Computed values

Formula & Symmetry & Case & Theory & Remark & Result & observed \\
\hline
nickel (Ni) & No. 225 & - & r²SCAN, at 300 K with vibrations & - & volume per atom 11 A^3/atom & volume 10.94 Å³/atom (293 K, diffraction) \\
ErAG (Er₃Al₅O₁₂) & No. 230 & - & MS2 & 4f levels left out & calculated bandgap energy 5.0 eV & - \\
Sr₅Nb₄O₁₅ & No. 165 & - & DFT (PBEsol) & - & static dielectric constant 62 & static permittivity 40 (polycrystal, 93% dense, microwave resonator) \\
L12 LuPt₃ & - & - & DFT (r2SCAN) & - & formation energy -1.1 eV/atom & - \\
γ′-Fe4N & Pm-3m & on the r2SCAN structure & RPA & - & cohesive energy 4.40 eV/atom & - \\
chalcopyrite zinc tin arsenide & - & - & DFT-LDA & - & bulk elastic modulus 66 GPa & - \\
211 MAX phase Nb₂AlC & - & - & rVV10 & - & unit cell dimension a 3.132 Å; unit-cell parameter c 13.992 Å & a = 3.1, c = 13.8 Å (MAX phase) \\
PrLuSe₃ & No. 63 & - & revPBE & - & unit cell dimension a 4.077 Å; b-axis length 13.284 Å; unit-cell parameter c 10.071 Å & a = 4.005, b = 12.996, c = 9.865 Å (193 K, diffraction, on the paper's own axes) \\
Sc₅Sn₃ & No. 193 & - & DFT-LDA & - & magnetization M 0.0 μB/atom & - \\
Re2C & P63/mmc & - & optB88-vdW & - & unit cell dimension a 2.866 Å; unit-cell parameter c 9.904 Å & a = 2.842, c = 9.858 Å (powder XRD) \\
ZrSi2 & Cmcm & - & r²SCAN+D3 & - & bulk elastic modulus 135 GPa & - \\
NaBa₄Sb₃O₁₂ & No. 229 & - & PBE0 & - & unit cell dimension a 8.285 Å & a = 8.278 Å (298 K, diffraction) \\
Heusler Co₂TiGa & - & - & BEEF-vdW & - & μ_spin(Co) 0.67 μ_B & - \\
sodium iodide (NaI) & No. 225 & - & DFT (r2SCAN) & - & bulk elastic modulus 17 GPa & bulk modulus 15.1 GPa (piston volume) \\
beryllonite (sodium beryllium phosphate) & - & - & BLYP & - & electronic contribution to the dielectric constant 2.47 & - \\
C15 LuFe₂ & No. 227 & - & OFR2 & - & μ_spin(Lu) 0.28 μ_B; μ_spin(Fe) 1.88 μ_B & ordered moment 1.67 μB (for Fe, polarized neutron scattering) \\
LaNiO₂ & No. 123 & - & DFT (r2SCAN) & - & rigidity modulus μ of the isotropic aggregate 73.0 GPa; isotropic Young's modulus 190 GPa; polycrystalline Poisson's ratio ν 0.302; C11 322 GPa; C12 142 GPa; C13 69.1 GPa & - \\
Rb₃Ta₂AsS₁₁ & No. 9 & at the r2SCAN+rVV10 geometry & DD-r²SCANH with spin-orbit coupling & - & calculated lowest direct bandgap 3.42 eV & optical gap 2.21 eV (powder, electronic absorption spectroscopy) \\
rubidium tetrachlorocuprate (Rb₂CuCl₄) & No. 64 & - & DFT (r2SCAN) & - & rigidity modulus μ of the isotropic aggregate 8.61 GPa; isotropic Young's modulus 22.3 GPa; C11 42.5 GPa; C12 11.2 GPa; C13 11.0 GPa; C33 28.9 GPa & - \\
cadmium telluromolybdate (CdMoTeO₆) & No. 113 & - & r²SCAN+D4 & - & formation energy -1.7 eV/atom & - \\
pyrochlore silver antimonate & - & - & vdW-DF2 & - & volume per atom 15 A^3/atom & volume 13.44 Å³/atom (298 K, diffraction) \\
zinc-blende cadmium selenide & - & - & r²SCAN+D3 & - & volume per atom 28 A^3/atom & CdSe (P63mc): volume 28.05 Å³/atom (diffraction) \\
tetragonal sodium thiophosphate & No. 114 & - & PET-MAD, harmonic, on a structure that the potential relaxed and DFT didn't & without LO-TO splitting & maximum zone-center phonon frequency (no LO-TO splitting) 546 cm^-1 & highest zone-centre phonon 570 cm⁻¹ (powder, 100 K, Raman) \\
calcite-type cadmium carbonate & - & - & HSE06+D3 & - & rigidity modulus μ of the isotropic aggregate 37.8 GPa; isotropic Young's modulus 102 GPa; polycrystalline Poisson's ratio ν 0.344; C11 201 GPa; C12 103 GPa; C13 82.1 GPa & - \\